Computed values

Ti2Ta3 (R-3m) by HSE06 → density of states within about 0.2 eV of the Fermi energy 1.303 states/eV per atom
Sr2AsCl (R-3m) by AM05 → lowest optical phonon frequency at Γ (imaginary shown as negative) 88.08 cm⁻¹
Ti3TaAl4 (C2) by LDA (remark: doubtful: the average over energy may be far from the value at the Fermi level itself, and can even change the other way) → density of states within about 0.2 eV of the Fermi energy 0.785 states/eV per atom
3C-AlN, uniaxially strained by +0.75% along [111] by PBE0 → calculated lowest direct band-gap energy E_dir 6.441 eV; vs experimental value: AlN (F-43m): smallest direct gap = 5.93 eV (film, spectroscopic ellipsometry)